Calculated properties

## TiTa3S6 [Cmcm]
r2SCAN+rVV10 results
cell volume per atom: 18 A^3/atom

## Ba2Zr2Al7Pb [P-3m1]
r2SCAN results
cell volume per atom: 27 A^3/atom

## Rb2MgAlGe2 [P-4m2]
PBEsol results
cell volume per atom: 28 A^3/atom

## BiSb3O6 [P-1]
r2SCAN results
cell volume per atom: 17 A^3/atom

## Er8Os5Cu3 [Pm-3m]
r2SCAN results
cell volume per atom: 19 A^3/atom

## ZrAgZn [P6_3/mmc]
r2SCAN results
cell volume per atom: 18 A^3/atom

## Be3Se2S [Imm2]
r2SCAN+rVV10 results
cell volume per atom: 16 A^3/atom

## Sr2CuGaO3S [P4/nmm]
r2SCAN results
cell volume per atom: 15 A^3/atom

## ScZr3C3Br2 [P2/m]
r2SCAN results
cell volume per atom: 17 A^3/atom

## Tl2MoO4 [Fd-3m]
r2SCAN results
cell volume per atom: 19 A^3/atom
experiment: Tl2MoO4 (P-3m1): volume = 19.68 Å³/atom (350 K, diffraction)

## Cs2Zr9Ru12Al5As2 [P-4m2]
r2SCAN results
cell volume per atom: 19 A^3/atom

## ScSb3Te6 [R-3m]
r2SCAN+rVV10 results
cell volume per atom: 32 A^3/atom